Simulation summary

With r²SCANh, we obtain for the lead magnesium cadmium sulfide PbMg8Cd3S12 (space group P1, No. 1) a theoretical energy gap of 2.79 eV.
Calculations on the titanium nitride Ti8N5 (space group P-4m2, No. 115) with r²SCAN+rVV10 yield a theoretical energy gap of 0.00 eV.
With hybrid DFT (HSE06), we obtain for the yttrium aluminum oxide YAl3O6 (space group C2/c, No. 15) a theoretical energy gap of 6.25 eV.
With hybrid DFT (HSE06), we obtain for the strontium niobium vanadium nitride Sr32NbV7N32 (space group P1, No. 1) a theoretical energy gap of 0.58 eV.
Calculations on La6Pt2N (space group P21/c) with hybrid DFT (HSE06) yield a theoretical energy gap of 0.00 eV.
With hybrid DFT (HSE06), we obtain for thulium niobate (space group C2/c, No. 15) (remark: 4f levels left out) a theoretical energy gap of 5.22 eV.
With hybrid DFT (HSE06), we obtain for Ba2Ge2Se5 (space group Pnma, No. 62) a theoretical energy gap of 2.01 eV.
Calculations on AgAl15Bi8As8 (space group C2) with hybrid DFT (HSE06) yield a theoretical energy gap of 0.00 eV.
Calculations on Ag2CdGeSeTe3 (space group P1, No. 1) with DFT (r2SCAN) yield a theoretical energy gap of 0.41 eV.
When ScNbO4 (P2/c) is measured, the band gap is 4.8 eV (monoclinic wolframite-type, powder, UV-vis diffuse reflectance). With DD-RSH-CAM with spin-orbit coupling, we obtain for wolframite-type scandium niobate (space group P2/c, No. 13) a theoretical energy gap of 6.16 eV.
With DFT (r2SCAN), we obtain for SrNiGe2 (space group Cmcm) a theoretical energy gap of 0.00 eV.
Calculations on the calcium bismuth vanadium oxide Ca2BiVO6 (space group Cmc21, No. 36) with hybrid DFT (HSE06) yield a theoretical energy gap of 4.11 eV.
With hybrid DFT (HSE06), we obtain for B24NbO48Sc7 (space group P1, No. 1) a theoretical energy gap of 2.40 eV.
With r²SCANh, we obtain for Al7In8O32ScZn8 (space group Fmm2, No. 42) a theoretical energy gap of 3.19 eV.
With r²SCAN+rVV10, we obtain for the yttrium bismuth sulfide Y3BiS6 (space group P21/m, No. 11) a theoretical energy gap of 1.52 eV.
Calculations on the bismuth aluminum tantalum oxide Bi3AlTa12O36 (space group Cm, No. 8) with HSEsol yield a theoretical energy gap of 4.46 eV.
With hybrid DFT (HSE06), we obtain for AsScTe (space group Pnma, No. 62) a theoretical energy gap of 0.51 eV.
With hybrid DFT (HSE06), we obtain for AgAl2CuSe2Te2 (space group C2, No. 5) a theoretical energy gap of 1.90 eV.
With hybrid DFT (HSE06), we obtain for HfO5Te (space group C2/c, No. 15) a theoretical energy gap of 3.90 eV.
With an optimally tuned hybrid with spin-orbit coupling, we obtain for Lu4O26S4Te4 (space group P-1, No. 2) a theoretical energy gap of 6.31 eV.
With hybrid DFT (HSE06), we obtain for ordered Cd0.75Zn0.25Se (space group P-43m, No. 215) a theoretical energy gap of 1.66 eV.
Calculations on sodium hexafluoroindate (space group P21/c, No. 14) with r²SCAN+rVV10 yield a theoretical energy gap of 6.20 eV.
Calculations on the vanadium iron phosphide VFe15P64 (space group C2, No. 5) with hybrid DFT (HSE06) yield a theoretical energy gap of 1.59 eV.
Calculations on the lanthanum titanium germanide LaTiGe3 (space group P63/mmc, No. 194) with DFT (r2SCAN) yield a theoretical energy gap of 0.00 eV.
Calculations on Cu2LiPS4 (space group I-42m, No. 121) with hybrid DFT (HSE06) yield a theoretical energy gap of 2.86 eV.
Calculations on spiroffite-type Co2O8Te3 with hybrid DFT (HSE06) yield a theoretical energy gap of 3.91 eV.
Calculations on Ge7O32PtZr8 (space group C2, No. 5) with hybrid DFT (HSE06) yield a theoretical energy gap of 3.41 eV.
In experiments on VSi2 (P6422), the band gap is 0 eV (a metal, no gap). Calculations on hexagonal vanadium disilicide with DFT (PBEsol) yield a theoretical energy gap of 0.00 eV.
With hybrid DFT (HSE06), we obtain for ClGdO3Se (space group Pnma, No. 62) a theoretical energy gap of 6.02 eV.
Experiment gives Nb3Sb (Pm-3n) a band gap of 0 eV (a metal, no gap). With DFT (PBEsol), we obtain for Nb3Sb (space group Pm-3n) a theoretical energy gap of 0.00 eV.
With r²SCAN+U, we obtain for the potassium cerium manganese oxide K2CeMnO4 (space group P2/m, No. 10) a theoretical energy gap of 1.45 eV.
With hybrid DFT (HSE06), we obtain for barium digermanate (space group Cmce, No. 64) a theoretical energy gap of 3.91 eV.